First-principles data

Ba₄PtSb₂ (space group I4̄2d) / r2SCAN+rVV10 / bulk modulus 31 GPa
MnP-type IrSi (space group Pnma) / r2SCAN / density 12.95 g/cm³ / energy above competing phases -28 meV/atom / cohesive energy 6.63 eV/atom / states at Fermi level 0.35 per eV per atom; vs lab value: density 13.1 g/cm³
DyTa₇O₁₉ (space group P6̄c2) / r2SCAN (remark: 4f moments left out) / net moment 0.00 μB/atom
SiO2 (space group P-62c) / r2SCAN / density 1.77 g/cm³ / energy above competing phases 40 meV/atom; vs lab value: SiO2 (hexagonal): density 2650 kg/m³, or 2.65 g/cm³ (298 K)
La₄Sc₃AlO₁₂ (space group P1̄) / r2SCAN / electronic permittivity by r2SCAN 4.58
W₂TeSe₃ (space group P6̄m2) / HSE06+D3 / volume 19.9 Å³/atom
V2Mo3O14 (space group P3) / r2SCAN+rVV10 / bulk modulus 62 GPa
MgAl2Ta2O9 (space group Cc), (100) surface / r2SCAN (remark: may be polar) / surface energy 1.46 J/m2
Y₃InN₄ (space group I4/mmm) / r2SCAN, without spin-orbit coupling, at 300 K / density-of-states mass of the electrons 0.55 mₑ / density-of-states mass of the holes 1.51 mₑ
Cu₂O₃ (space group Fdd2), temperature: 300, grain: 50 / r2SCAN+U / lattice thermal conductivity in its best direction at 300 K by the Boltzmann equation in r2SCAN+U 38.82 W/(m K) / mean lattice thermal conductivity with one isotope of each element at 300 K by the Boltzmann equation in r2SCAN+U 30.22 W/(m K) / share of the heat-carrying phonons' scattering that is by four-phonon collisions at 300 K by the Boltzmann equation in r2SCAN+U 5.0 % / free path beyond which half of the heat is carried at 300 K by the Boltzmann equation in r2SCAN+U 102.7 nm / lattice thermal conductivity along a at 300 K by the Boltzmann equation in r2SCAN+U 31.35 W/(m K) / lattice thermal conductivity along b at 300 K by the Boltzmann equation in r2SCAN+U 38.82 W/(m K)
HfZr₂TiPt₄ (space group Pm) / r2SCAN / energy of formation -1.15 eV/atom
Ga₂Se₅ (space group I4/m) / r2SCANh / energy of formation -0.47 eV/atom
Tm₃S₄ (space group Cmmm) / anisotropic Eliashberg theory in r2SCAN / superconducting temperature by anisotropic Eliashberg theory in r2SCAN 0.1 K
WRe₈C (space group Pmn2₁) / r2SCAN, Reuss's bound at 300 K / Reuss bulk modulus at 300 K by r2SCAN 374.5 GPa
Rh₃Te₄ (space group P6₃/mmc) / r2SCAN, for the best-conducting or the mean polarisation (remark: above a zero of ε1 at 3.28 eV that is too damped to count) / energy of the lowest plasmon for the best-conducting or the mean polarisation 20.66 eV
La₂Cu₂O₅ (space group Pnma) / r2SCAN+U / volume 13.3 Å³/atom; vs lab value: La2Cu2O5 (Pbam): volume 12.52 Å³/atom (296 K, diffraction)